DFT results

formula	space group	case	functional	remark	maximum zone-center phonon frequency (no LO-TO splitting) [1/cm]	experiment
CoRu3	C2/m	-	PBEsol	without LO-TO splitting	236	-
LaMnSi	P4/nmm	-	HSE06	doubtful; without LO-TO splitting	252	-
Ba2Sn3O8	C2/m	+0.75% biaxial strain parallel to (001)	r2SCAN	without LO-TO splitting	618	-
TeF6	Im-3m	under 8 GPa pressure	HSE06+D3	without LO-TO splitting	782	-
Ga3AlBP5	R3m	-	GFN1-xTB (tight binding)	without LO-TO splitting	652	-
SnS2	R-3m	+1.6% biaxial strain in the (0001) plane	r2SCAN+D3(BJ)	without LO-TO splitting	351	unstrained SnS2 (P-3m1): highest zone-centre phonon = 339 cm⁻¹ (single crystal, room-temperature far-infrared reflectivity)
RuB2	Pmmn	-1% biaxial strain parallel to (100)	r2SCAN	without LO-TO splitting	838	-
L12 VPd3	-	uniaxially strained by +0.75% along [111]	PBEsol	not the ground state; without LO-TO splitting	225	-
Ga2AlPAs2	P3m1	+0.75% biaxial strain parallel to (0001)	r2SCAN	without LO-TO splitting	407	-
Ti4RhPd	P4/mmm	-1% biaxial strain in the (001) plane	r2SCAN	without LO-TO splitting	331	-
MgZrRhCu	F-43m	-	PET-OMat-S (machine-learned potential)	without LO-TO splitting	270	-
MgSe	F-43m	lattice parameters set to MgPo values	SOGGA11	without LO-TO splitting	140	-
Hg2SeTe	R3m	+4.5% biaxial strain in the (11-20) plane	SG4	without LO-TO splitting	153	-
TiGaSi	Cmcm	+1.2% biaxial strain in the (001) plane	PBEsol	without LO-TO splitting	398	-
HfZrMoAu	F-43m	-	PBEsol	without LO-TO splitting	190	-
Cu2CdSnSeTe3	Cm	uniaxially strained by -1.5% along [010]	r2SCAN	without LO-TO splitting	203	-